Simulation summary

| Compound | Symmetry | System | Functional | Remark | Result | measured |
|---|---|---|---|---|---|---|
| Ti5Al11 | P4mm | +3.6% uniaxial strain along [110] | HSEsol | - | density of electronic states g(E) within roughly 0.4 eV on either side of the Fermi level 0.323 states/eV per atom | - |
| tetragonal CrAu2Ni | I-4m2, no. 119 | - | r²SCAN | - | density of electronic states g(E) within roughly 0.4 eV on either side of the Fermi level 0.822 states/eV per atom; maximum local spin moment 3.602 Bohr magnetons | - |
| trigonal Ni2In3 | P-3m1, no. 164 | +0.75% [11-20] uniaxial strain | r²SCAN | - | lattice parameter a 4.376 Å; c lattice constant 5.309 Å; crystallographic density D_x 8.665 g/cm^3; ⟨d_NN⟩ 2.629 Å; shortest center-to-vertex distance in the Ni coordination polyhedron 2.627 Å; maximum distance from Ni to its first-shell neighbors 2.956 Å | unstrained Ni2In3 (δ', D5_13, P-3m1): a = 4.39, c = 5.3 Å |
| rhombohedral ordered Hg2Se0.5S0.5 | R-3m, no. 166 | in the unit cell of In4SeS | r²SCAN | doubtful: this method may have relaxed the cell to another structure than the given one | density of electronic states g(E) within roughly 0.4 eV on either side of the Fermi level 0.309 states/eV per atom | - |
| orthorhombic OsRhPtNi | Pmmm, no. 47 | - | OFR2 | doubtful: it includes the strain energy of another functional's geometry | enthalpy of formation 0.15 eV atom⁻¹ | - |
| C16H6S6 | C2/c | at 1.5 GPa | r2SCAN+D3(BJ)-ATM | - | harmonic average of the effective mass of holes over crystal directions 1.084 m_e | - |
| cubic BaSrAgBi | F-43m, no. 216 | +2% equibiaxial strain in (111) | r2SCAN0 | - | mean atomic volume 35.8 Å3/atom | - |
| monoclinic Cd3Zn3S2Se4 | Pm, no. 6 | +1.6% equibiaxial strain in (001) | PET-MAD-S 1.6 (machine-learned potential) | - | mean atomic volume 25.0 Å3/atom | - |
| orthorhombic Al3Ga4N4P3 | Imm2, no. 44 | +1.5% [010] uniaxial strain | r2SCAN+rVV10 | - | lattice parameter a 3.476 Å; lattice parameter b 3.530 Å; c lattice constant 33.38 Å; crystallographic density D_x 4.126 g/cm^3; ⟨d_NN⟩ 2.084 Å; shortest center-to-vertex distance in the P coordination polyhedron 2.279 Å | - |
| monoclinic VCuTe2 | P21/m, no. 11 | 90° spin spiral | GGA-PBEsol | - | maximum local spin moment 1.626 Bohr magnetons; ΔE vs. the state converged from a ferromagnetic initial guess 39.84 meV per V atom; density of electronic states g(E) within roughly 0.4 eV on either side of the Fermi level 0.554 states/eV per atom | - |
| CoCu4Al7 | Cmm2 | at 4 GPa | r²SCAN | - | lattice parameter a 4.604 Å; lattice parameter b 8.270 Å; c lattice constant 8.414 Å; crystallographic density D_x 5.204 g/cm^3; ⟨d_NN⟩ 2.384 Å; shortest center-to-vertex distance in the Cu coordination polyhedron 2.302 Å | - |
| post-perovskite magnesium metagermanate | - | - | RS-DDH | - | calculated lowest direct band-gap energy E_dir 5.538 eV; optical transition energy (median) 13.78 eV | MgGeO3 (Pbca): optical gap 5.68 eV (polycrystal, 295 K, diffuse reflectance) |
| monoclinic Cu2ZrTe3 | P21/m, no. 11 | - | LDA | - | density of electronic states g(E) within roughly 0.4 eV on either side of the Fermi level 0.164 states/eV per atom | - |
| rhombohedral ordered In2Se0.5S0.5 | R-3m, no. 166 | at 1 GPa | r2SCAN+SOC | - | density of electronic states g(E) within roughly 0.4 eV on either side of the Fermi level 0.318 states/eV per atom | - |
| tetragonal AgCu2I4 | P-42m, no. 111 | at 1 GPa | r²SCAN | - | density of electronic states g(E) within roughly 0.2 eV on either side of the Fermi level 0.733 states/eV per atom | - |
| rhombohedral C5N4 | R3c, no. 161 | - | r2SCAN+rVV10 | - | mean atomic volume 13.5 Å3/atom | - |
| tetragonal RuPtCoAl3 | P4mm, no. 99 | - | BLYP | - | calculated electronic band gap 0.00 eV | - |
| tetragonal CaB2Te4 | I4/m, no. 87 | - | GGA-PBEsol | - | calculated lowest direct band-gap energy E_dir 0.789 eV | - |
| rhombohedral zinc diphosphide (ZnP2) | R3m, no. 160 | +0.5% equibiaxial strain in (11-20) | r²SCAN | - | c lattice constant 14.99 Å; crystallographic density D_x 4.412 g/cm^3; ⟨d_NN⟩ 2.427 Å; shortest center-to-vertex distance in the Zn coordination polyhedron 2.607 Å; maximum distance from Zn to its first-shell neighbors 2.698 Å; perpendicular strain ε_⊥ along the (11-20) normal -0.373 % | unstrained ZnP2 (phase not stated): density 3.51 g/cm³ |
| trigonal Sn5Ge10Pb | P3m1, no. 156 | (0001) biaxial strain, ε_∥ = +2%, ε_⊥ = 0 | GGA-PBEsol | - | density of electronic states g(E) within roughly 0.4 eV on either side of the Fermi level 0.142 states/eV per atom; direction-averaged in-plane stress σ_ip (positive for tension) 2.331 GPa | - |
| cubic Ir7In | Fm-3m, no. 225 | - | SG4 | - | mean atomic volume 14.6 Å3/atom | - |
| RbGeTe2 | I4/mcm | - | GGA-PBEsol | - | density of electronic states g(E) within roughly 0.2 eV on either side of the Fermi level 0.277 states/eV per atom | - |
| rhombohedral CaLa2RhO6 | R-3, no. 148 | - | MACE-MPA-0 (machine-learned potential) | - | B_0 105 GPa | - |
| monoclinic Nb2Mo5 | C2/m, no. 12 | +1.5% equibiaxial strain in (001) | r²SCAN | - | calculated electronic band gap 0.00 eV | - |
| orthorhombic Mg4SSe2Te | Aem2, no. 39 | - | mBJ | - | CBM effective mass 0.31 m_e | - |
| triclinic C22H4F8O2 | P-1, no. 2 | at 4 GPa | rVV10 | - | mean atomic volume 9.1 Å3/atom | C22H4F8O2 (P-1) at ambient pressure: volume 11.08 Å³/atom (296 K, diffraction) |
| orthorhombic MgSnO2 | Pmmn, no. 59 | - | r²SCAN | - | harmonic average of the effective mass of holes over crystal directions 0.757 m_e | - |
| rhombohedral Hf2V2C3N | R-3m, no. 166 | - | GGA-PBEsol | - | B_0 280 GPa | - |
| monoclinic Ta2Nb2C5 | Cm, no. 8 | -2.4% equibiaxial strain in (001) | PET-OMat-S (machine-learned potential) | - | mean atomic volume 11.8 Å3/atom | - |
| orthorhombic Zr3SnSi | Cmmm, no. 65 | - | vdW-DF-cx | - | density of electronic states g(E) within roughly 0.2 eV on either side of the Fermi level 0.790 states/eV per atom | - |
| tetragonal Rh8Ni | I4/mmm, no. 139 | - | GGA-PBEsol | - | enthalpy of formation 0.03 eV atom⁻¹ | - |
| LaCuAuSn2 | I-4m2 | - | PET-OMAD-S (machine-learned potential) | - | enthalpy of formation -0.51 eV atom⁻¹ | - |